At the HSE06 level, In5As3S3 (space group No. 25) shows a calculated lowest direct bandgap of 0.862 eV and a median of the optical transition energies of 4.739 eV.
At the HLE17 level, ordered GaP0.5As0.5 (space group No. 8) (biaxial ε_∥ = +3%, (010) plane) shows a calculated lowest direct bandgap of 0.676 eV. In experiments on GaP0.5As0.5 (alloy, F-43m), the smallest direct gap is 2.04 eV (polycrystal, 1e+17 carriers per cm³, 300 K, electroreflectance).
At the HSE12 level, selenium (Se) (space group No. 20) (ε_[010] = -3%, uniaxial) shows a calculated lowest direct bandgap of 2.354 eV and an orientationally averaged effective hole mass (harmonic average) of 0.825 m₀. When unstrained Se (P3221) is measured, the smallest direct gap is 1.95 eV (at an unstated temperature). When unstrained Se (trigonal, P3121) is measured, the hole mass is 1.4 m_e (density-of-states).
At the HSEsol level, SnZr3Sr4O12 (space group No. 123) (pressurized to 2 GPa) shows a calculated lowest direct bandgap of 5.138 eV.
At the HSEsol level, stannite copper zinc germanium selenide (space group No. 121) (pressurized to 2 GPa) shows a calculated lowest direct bandgap of 0.845 eV. As measured, Cu2ZnGeSe4 (I-4) at ambient pressure has a band gap of 1.38 eV (powder, diffuse reflectance).
According to r²SCANh, GaScO3 (space group No. 31) has a calculated lowest direct bandgap of 4.485 eV.
At the HSE06+D3(BJ) level, copper(I) phosphate (Cu3PO4) (space group No. 164) shows a calculated lowest direct bandgap of 2.382 eV.
According to HISS, C4H10F4GeS2 (space group No. 14) (pressurized to 6 GPa) has a calculated lowest direct bandgap of 6.613 eV.
According to GLLB-SC, O2BrF (space group No. 9) (pressurized to 2 GPa) has a calculated lowest direct bandgap of 4.594 eV.
At the evGW@r²SCAN level, CsCl-type thallium bromide shows a calculated lowest direct bandgap of 3.788 eV. In the lab, it shows a smallest direct gap of 3.05 eV (optical).
At the AM05 level, Mg4RbSb3 (space group No. 123) shows a calculated lowest direct bandgap of 1.084 eV.
At the HSE06 level, Ba3Ga2O6 (space group R-3c) shows a calculated lowest direct bandgap of 4.316 eV.
According to r²SCAN, Zn3NaCsO4 (space group No. 8) has a calculated lowest direct bandgap of 1.985 eV.
According to HSEsol, lutetium chloride (LuCl3) (space group No. 176) has a calculated lowest direct bandgap of 5.083 eV.
According to HSE06+D3(BJ), C3HClTe3 (space group No. 14) has a calculated lowest direct bandgap of 1.639 eV.
At the HSE06+D3 level, Sc2H2FBr3 (space group P3m1) shows a calculated lowest direct bandgap of 4.102 eV.